(100)-oriented SrCu2Ga3 surface (Cmcm)
functional: RPBE
N adsorption energy (RPBE): -0.59 eV

Mg2As2O7 (C2)
functional: r2SCAN+U
cell volume per atom: 11.8 A^3/atom
lab value: Mg2As2O7 (C2/m): volume = 11.77 Å³/atom (diffraction)

(001)-oriented Mn3Ga2O8 surface (C2/m), on: cation
functional: r2SCAN+U
energy of adsorption of NH3 at a metal or metalloid ion site: -1.29 eV

SrZn(CO3)2 (R-3)
functional: hybrid DFT (HSE06)
calculated bandgap energy: 6.12 eV

Ca3Sn2O7 (Cmc21)
functional: r2SCAN+rVV10
mass density: 5.03 g/cm3
E_hull (compound itself excluded from the hull): 27 meV per atom
cohesive energy: 5.48 eV per atom

V3MoO6 (R-3), ion: Cu, by: interstitial, directions: 1
functional: a search for hops corrected in HSE06 (with a learned potential, which alone relaxed some or all structures)
HSE06 migration barrier of interstitial Cu along the lowest-energy path: 0.888 eV

La3BiO6 (Cmcm)
functional: an optimally tuned hybrid (PBE-based)
tuned amount of Fock exchange in the short range: 23.6 %
quadratic spread of the Wannier function used to tune the functional: 1.70 Å²

InTaO4 (Cmmm)
functional: DFT (r2SCAN)
magnetization M: 0.00 μB/atom